DFT results

Q: What does r2SCAN+D3(BJ)-ATM+SOC give for MgLa2TlN in P4/mmm, No. 123?
A: The V/N is 23.6 A^3/atom.

Task: estimate the PBEsol result for SnCd5S2Te4 in Cm.
Answer: V/N 25.1 A^3/atom

Q: What does SevenNet-l3i5 (machine-learned potential) give for K2NiSe2 in Immm, No. 71?
A: The V/N is 26.4 A^3/atom.

Q: What does SCAN+rVV10 give for Mg2BiN in R-3m?
A: The V/N is 17.2 A^3/atom.

Q: What does r2SCAN give for YSc3Al4Ge4 in Cm, No. 8?
A: The V/N is 18.5 A^3/atom.

Task: estimate the CAM-B3LYP result for monoclinic silver carbonate (external pressure of 7.5 GPa).
Answer: V/N 11.7 A^3/atom
As measured, Ag2CO3 (P21/m) at ambient pressure has a volume of 12.57 Å³/atom (diffraction).

Task: estimate the HSE06 result for silver indium sulfide in P-4m2, No. 115.
Answer: V/N 24.7 A^3/atom
Measurements on AgInS2 (R-3m) find a volume of 19.76 Å³/atom (diffraction).

Q: What does r2SCAN+rVV10 give for CoPSe in P213?
A: The V/N is 14.4 A^3/atom.